DFT results

ZrTa7 (P4/mmm, #123)
functional: r2SCAN+rVV10
atomic volume: 18 Å³ per atom

CdHg5S2Te4 (P3m1)
functional: r²SCAN
theoretical energy gap: 0.0 eV

BaMgSe2 (Cmcm), on the lattice of BaMgS2
functional: HSE03
theoretical minimum direct band gap: 2.504 eV

Hf2ZrSe5Te (Cm, #8)
functional: vdW-DF-cx
ΔHf: -1.3 eV per atom

sinoite (Si2N2O), -0.8% biaxial strain in the (100) plane
functional: r²SCAN
atomic volume: 12 Å³ per atom
measured: unstrained Si2N2O (Cmc21): volume 11.82 Å³/atom (diffraction)

FeIr5 (Cmmm, #65), -1.2% uniaxial strain along [100]
functional: r²SCAN
magnetic moment: 0.0 μ_B/atom

CeIr (P6_3/mmc, #194)
functional: GGA-PBEsol
min. optical phonon freq. at Γ (imag. as negative): 95.26 cm-1

TiNiSi4 (R-3m, #166), -1.5% uniaxial strain along [11-20]
functional: GGA-PBEsol
near-Fermi-level density of states (DOS, window half-width ≈ 0.2 eV): 0.350 states/eV per atom
elastic strain energy: 1.617 meV per atom
uniaxial stress (+ tensile, − compressive): -2.377 GPa

MgSnPAs (I2_12_12_1, #24)
functional: PET-MAD-S 1.6 (machine-learned potential)
polycrystalline shear modulus in the Voigt-Reuss-Hill approximation: 23.90 GPa
modulus of elasticity (Hill average): 62.59 GPa
ν_VRH: 0.309
vL (polycrystal): 4.709 km s⁻¹
polycrystalline transverse sound velocity: 2.474 km s⁻¹
ΘD (elastic): 276.4 K

Au2CuSbSe4 (I-42m)
functional: MACE-MPA-0 (machine-learned potential)
atomic volume: 26 Å³ per atom

cinnabar-type HgSe, -1.5% biaxial strain in the (11-20) plane
functional: r2SCAN+D3(BJ)
atomic volume: 26 Å³ per atom
measured: unstrained HgSe (F-43m): volume 28.15 Å³/atom (diffraction)

FeGa2Al6 (P-62m, #189)
functional: r²SCAN
cell length a: 7.023 Å
length of lattice vector c: 3.237 Å
calculated density: 4.289 g/cm³
mean nearest-neighbour distance: 2.515 Å

Zn7S4TeSe2 (Cm, #8)
functional: GGA-PBEsol
min. optical phonon freq. at Γ (imag. as negative): 41.02 cm-1

Ca2Au3Si (R-3m, #166)
functional: GGA-PBEsol
min. optical phonon freq. at Γ (imag. as negative): 45.84 cm-1

Ag2IrCuAl2 (F222, #22)
functional: vdW-DF-cx
near-Fermi-level density of states (DOS, window half-width ≈ 0.2 eV): 0.286 states/eV per atom

AuNCO (P2_1/m, #11)
functional: r2SCAN+D3(BJ)
ΔHf: -0.2 eV per atom